Ge₄SeTeS₂ in Pm; PBEsol; volume 22.3 Å³ per atom
TiNbNi₂Zn₂ intermetallic in P-3m1; PET-OMat-S (machine-learned potential); volume 13.8 Å³ per atom
GaBAl3N5 in Cm; r2SCAN; volume 9.7 Å³ per atom
Ru₈Cu₂NiCo₃Pt₂ in I4mm; SevenNet-l3i5 (machine-learned potential); volume 13.2 Å³ per atom
ZrIrAl₂ intermetallic in Cmcm; r2SCAN; volume 17.0 Å³ per atom
Sc₆TeS₄ in C2/m; PBEsol; volume 19.3 Å³ per atom
scheelite-type potassium pertechnetate; SevenNet-l3i5 (machine-learned potential); volume 18.3 Å³ per atom [experiment: volume = 16.99 Å³/atom (diffraction)]
HfTiNbPd intermetallic in P4mm; PET-MAD-S 1.6 (machine-learned potential); volume 17.7 Å³ per atom
Co₂B (dicobalt boride) in I4/mmm; r2SCAN; volume 9.3 Å³ per atom [experiment: Co2B (I4/mcm): volume = 8.85 Å³/atom (diffraction)]
alpha-cristobalite beryllium fluoride in P4₁2₁2; SevenNet-l3i5+D3(BJ) (machine-learned potential); volume 11.4 Å³ per atom [experiment: BeF2 (P6222): volume = 12.43 Å³/atom (diffraction)]
Mg₅Pd₄In₄ intermetallic in I4/m; r2SCAN; volume 19.8 Å³ per atom
Bi2VSbO8 in I-4; vdW-DF3-opt1; volume 13.2 Å³ per atom
K4ZnSb2 in R-3m; r2SCAN; volume 42.8 Å³ per atom
ordered Sn₀.₅Ge₀.₅C in Amm2; vdW-DF3-opt1; volume 19.1 Å³ per atom
BiAlPbBaO₆ in F-43m; HSE06; volume 13.0 Å³ per atom
SnCdAt₄ in P2₁/m; LDA; volume 38.9 Å³ per atom
PtPd4Bi in C2/m; PBEsol; volume 16.1 Å³ per atom
PbTe₃ (lead telluride) in P4/nmm; r2SCAN; volume 33.5 Å³ per atom
Ti₅Pd intermetallic in P2/m; HSE06; volume 16.4 Å³ per atom
CmCdO2 in P4/mmm; HSEsol; volume 14.7 Å³ per atom
Ag₂In₃ intermetallic in C2/m; optB88-vdW (remark: doubtful: it relaxed to a cell whose proportions differ from the given one's by over 8%); volume 23.0 Å³ per atom
ordered Hf₀.₅Ti₀.₅Ag₅ in I4/mmm; HISS; volume 18.1 Å³ per atom
TiCu₂Ga intermetallic in Fm-3m; PBEsol; volume 13.1 Å³ per atom
AgCd intermetallic in Pm-3m; PET-MAD-S 1.6 (machine-learned potential); volume 18.8 Å³ per atom [experiment: volume = 18.46 Å³/atom (diffraction)]
K₆H₄ClF in C2/m; HSE06; volume 23.9 Å³ per atom
ZnCd₃TeSe₃ in Cm; PBEsol; volume 27.8 Å³ per atom
Ga₂Cu₂TeS₃ in C2; r2SCAN; volume 20.6 Å³ per atom
VCr in Imma; PBEsol; volume 11.9 Å³ per atom
SrAg₂S₂ (strontium silver sulfide) in I4/mmm; HSE06; volume 21.5 Å³ per atom
ScInSe₂ (scandium indium selenide) in R-3m; PBEsol; volume 24.2 Å³ per atom
Cs₂MgMnF₆ (cesium magnesium manganese fluoride) in P4/mmm; SevenNet-0+D3(BJ) (machine-learned potential); volume 15.9 Å³ per atom
Li₅CuO₄ (lithium copper oxide) in C2/m; r2SCAN; volume 9.4 Å³ per atom